DFT results

Within MACE-MPA-0 (machine-learned potential), Mo$_2$Zr$_2$TiN$_5$ (space group R-3m) is found to have an elastic constant C$_{44}$ of 143.4 GPa, an isotropic Poisson ratio (VRH) of 0.335, an aggregate compressional wave velocity V$_P$ of 7.033 km/s, a polycrystalline transverse sound velocity of 3.506 km/s and a Debye temperature Θ$_D$ from the average sound velocity of 525.7 K.
Within PBE0, PZT 50/50 (space group P4/mmm) (constrained to the Ba$_2$ZrTiO$_6$ lattice) is found to have a computed E$_g$ of 4.0 eV.
Within GGA-PBE, Co$_3$NiSi$_8$ (space group Cmmm) (at 4 GPa) is found to have a longest Ni bond length in the first coordination shell of 2.336 Å and a volumetric strain of -2.159 %.
CrVO4-type PVO4 (space group Cmcm) (-2.25% biaxial strain in the (001) plane) was studied in GGA-PBEsol, where its average volume per atom equals 10 A^3/atom. When unstrained PVO4 (Cmcm) is measured, the volume is 10.65 Å³/atom (diffraction).
cubic Co₃TlN (space group Pm3̄m, #221) (ferromagnetic (111) planes stacked antiferromagnetically) was studied in vdW-DF, where its electronic density of states near the Fermi level (within about 0.4 eV) equals 1.199 states/eV per atom, its maximum site-projected spin moment equals 0.760 μ_B and its E − E(FM start) equals 48.77 meV per Co atom.
Within GGA-PBEsol, Eu2GaAl3 (space group R-3m) (-2.25% biaxial strain in the (0001) plane) is found to have an average volume per atom of 20 A^3/atom.
Fe3N (space group P6322) was studied in GGA-PBEsol (remark: doubtful), where its volumetric mass density equals 7.795 g/cm3. Measurements on it find a density of 7.353 g/cm³ (X-ray density).
Pr$_2$FeS$_4$ (space group R-3m) was studied in GGA-PBE, where its average volume per atom equals 26 A^3/atom.
CoNiSi (space group F-43m) (constrained to the PtNiSi lattice) was studied in r²SCAN, where its electronic density of states near the Fermi level (within about 0.2 eV) equals 1.093 states/eV per atom, its mean Fermi velocity ⟨v$_F$⟩ equals 3.003 10⁵ m/s, its degree of spin polarisation around E$_F$ equals -61.12 % and its maximum site-projected spin moment equals 1.911 μ_B.
LaScIn2O6 (space group R32) was studied in MACE-MPA-0 (machine-learned potential) (remark: without LO-TO splitting), where its top zone-centre optical mode equals 609 1/cm.
CdMgO2 (space group P4/nmm) was studied in r2SCAN+rVV10, where its lattice parameter a equals 3.997 Å, its unit cell dimension c equals 6.473 Å, its volumetric mass density equals 5.419 g/cm3 and its average nearest-neighbor distance equals 2.096 Å.
Hg$_4$ZnSe$_5$ (space group R3m) (+1% uniaxial strain parallel to [0001]) was studied in MACE-MPA-0 (machine-learned potential), where its average volume per atom equals 30 A^3/atom.